Computed values

Q: What does PBE give for orthorhombic NiGe (Pnma) (+0.75% biaxial strain in the (001) plane)?
A: The volume is 14 Å³/atom.
As measured, unstrained NiGe (Pnma) has a volume of 13.40 Å³/atom (diffraction).

Task: estimate the r²SCAN+rVV10 result for BaSrZr₂O₆ (Imm2) (at 4 GPa).
Answer: volume 14 Å³/atom

Q: What does PBE+D3(BJ) give for SnCl₄ (P2/c) (remark: doubtful)?
A: The volume is 27 Å³/atom.

Task: estimate the MACE-MPA-0 (machine-learned potential) result for FeCoNi₂ (Pmm2) (-2.4% biaxial strain in the (100) plane).
Answer: volume 11 Å³/atom

Q: What does EAM (force field) give for Fe (I4/mmm) (remark: doubtful)?
A: The volume is 12 Å³/atom.
In experiments on Fe (Im-3m), the volume is 11.77 Å³/atom (300 K, diffraction).

Task: estimate the PBEsol result for InGaPAs (R3m).
Answer: volume 24 Å³/atom

Q: What does LDA give for zinc-blende NbN (F-43m)?
A: The volume is 13 Å³/atom.
In experiments on NbN (Fm-3m), the volume is 10.52 Å³/atom (diffraction).

Task: estimate the SevenNet-0+D3(BJ) (machine-learned potential) result for tetradymite-type Sb2SeTe2 (R-3m) (+0.75% uniaxial strain along [11-20]).
Answer: volume 30 Å³/atom
As measured, unstrained Sb2SeTe2 (R-3m) has a volume of 30.32 Å³/atom (302 K, diffraction).

Task: estimate the PET-OMat-S+D3(BJ) (machine-learned potential) result for SnSi3C4 (P3m1).
Answer: volume 12 Å³/atom

Q: What does PET-OMat-S (machine-learned potential) give for MoWO₅ (I4mm)?
A: The volume is 19 Å³/atom.

Q: What does PBE give for NbWCN (Pmma) (-4.5% biaxial strain in the (001) plane)?
A: The volume is 10 Å³/atom.

Q: What does PET-OMAD-S (machine-learned potential) give for SrMg₄Si₃ (P4/mmm)?
A: The volume is 22 Å³/atom.